{"formula": "monoclinic Sr2Cu2Zn", "sg": "C2/m", "xc": "HISS", "average volume per atom [Å^3/atom]": 26}
{"formula": "KLaS2", "sg": "R-3m", "lab value": "volume 28.79 Å³/atom (300 K, diffraction)", "xc": "PET-MAD-S 1.6 (machine-learned potential)", "average volume per atom [Å^3/atom]": 29}
{"formula": "orthorhombic Al2NP", "sg": "Pmn21", "xc": "SevenNet-l3i5 (machine-learned potential)", "average volume per atom [Å^3/atom]": 15}
{"formula": "CsCdAs", "sg": "P4/nmm", "xc": "hybrid DFT (HSE06)", "average volume per atom [Å^3/atom]": 32}